[PET-OMat-S (machine-learned potential)] CrZr4NbN6 [P-3m1]: ΔH_f = -1.43 eV per atom
[WC] RbAuBr4 [P21/c] (remark: doubtful: it includes the strain energy of another functional's geometry): ΔH_f = -0.87 eV per atom [experimental value: formation enthalpy = -497.5 kJ/mol (isoperibol solution calorimetry)]
[GGA-PBEsol] SrHfSe3 [P4mm]: ΔH_f = -1.44 eV per atom
[r²SCAN] Pb2ZrTiO6 [P4/mmm], started as Pmmm: ΔH_f = -2.62 eV per atom